Calculated properties

Ruddlesden–Popper Sr3V2O7
functional: r2SCAN+U
atomic volume: 13 Å^3/atom

triclinic copper nickel manganese oxide (CuNiMn2O6) (P1)
functional: r2SCAN+U
atomic volume: 10 Å^3/atom

fluorite-type PtAl2 (Fm-3m)
functional: r2SCAN meta-GGA
atomic volume: 17 Å^3/atom
measured: volume = 17.20 Å³/atom (diffraction)

CaHf3S6 (C2/m)
functional: r2SCAN+rVV10
atomic volume: 22 Å^3/atom

cubic scandium gallium hydride (ScGa3H) (Pm-3m)
functional: r2SCAN meta-GGA
atomic volume: 15 Å^3/atom

cubic PtSeS (F-43m)
functional: HSE06 hybrid DFT
atomic volume: 22 Å^3/atom

hexagonal zinc beryllium telluride (ZnBe2Te3) (P6_3mc)
functional: r2SCAN meta-GGA
atomic volume: 25 Å^3/atom

rhombohedral ordered Ta0.5Nb0.5C (R-3m)
functional: r2SCAN meta-GGA
atomic volume: 11 Å^3/atom